rhombohedral Cs2Rb2KCuSb2 (R-3m, #166), biaxially strained by +2% in the (10-10) plane
functional: r2SCAN meta-GGA
theoretical band gap: 1.1 eV

monoclinic Pb2Sn2HgS5 (Cm, #8), biaxially strained by +0.5% in the (001) plane
functional: SCAN+rVV10
electron effective mass: 0.33 m₀

triclinic C20H10N2 (P-1, #2)
functional: DFT-LDA
orientationally averaged effective hole mass (harmonic average): 3.051 m₀

rhombohedral Zn2Mg3S4Se (R3m, #160)
functional: SevenNet-0 (machine-learned potential)
atomic volume: 23 Å3/atom

monoclinic V3WCo4Ge4 (Pm, #6)
functional: r2SCAN meta-GGA
a: 6.059 Å
cell parameter along the b axis: 3.628 Å
cell length c: 6.938 Å
calculated density: 9.397 g cm⁻³
average distance from each atom to its closest neighbor: 2.377 Å
angle β between the conventional lattice vectors a and c: 90.12 deg

Ag7Cu (I4/mmm)
functional: HSE06 hybrid DFT
theoretical band gap: 0.0 eV

VRe7 (P4/mmm)
functional: HSE12
lowest zone-centre optic mode frequency (negative when imaginary): -33.61 cm⁻¹

cubic Ti7FeN2 (Fm-3m, #225)
functional: HSE06 hybrid DFT
remark: not the ground state
net magnetization: 0.3 μB per atom

CaLaY2Te4 (Imma), Imma order with 62% unlike pairs
functional: optB86b-vdW
remark: doubtful: it includes the strain energy of another functional's geometry
formation energy per atom: -1.5 eV atom⁻¹

tetragonal Sn4Ta4TeSe3 (I4mm, #107), biaxially strained by +2% in the (001) plane
functional: AM05
N(E) within ~0.4 eV of EF: 0.417 states/eV per atom

θ-Ni2Si (P63/mmc)
functional: r2SCAN meta-GGA
N(E) within ~0.2 eV of EF: 0.534 states/eV per atom

tetragonal Ca2B2SiO7 (P-421m, #113)
functional: DFT (PBEsol)
formation energy per atom: -3.0 eV atom⁻¹

orthorhombic Bi2GeO5 (Cmc21, #36), under uniaxial strain of -3.6% in the [010] direction
functional: r2SCAN meta-GGA
a: 16.00 Å
cell parameter along the b axis: 5.322 Å
cell length c: 5.412 Å
calculated density: 8.224 g cm⁻³
average distance from each atom to its closest neighbor: 1.961 Å
shortest O nearest-neighbour distance: 1.734 Å
observed: Bi2GeO5 (Cmc21): a = 15.667, b = 5.493, c = 5.376 Å (diffraction, on the paper's own axes)

orthorhombic Zr2NbRh2 (Immm, #71)
functional: HISS
atomic volume: 19 Å3/atom

orthorhombic Mn2CoPt2Fe3 (Amm2, #38)
functional: r2SCAN meta-GGA
calculated density: 11.31 g cm⁻³
average distance from each atom to its closest neighbor: 2.536 Å
a: 4.174 Å
cell parameter along the b axis: 6.000 Å
cell length c: 8.518 Å
average of the 12 shortest interatomic distances from the Fe site: 2.702 Å

C5H4I2OS2 (C2/c)
functional: HSE06+D3(BJ)
electron effective mass: 1.05 m₀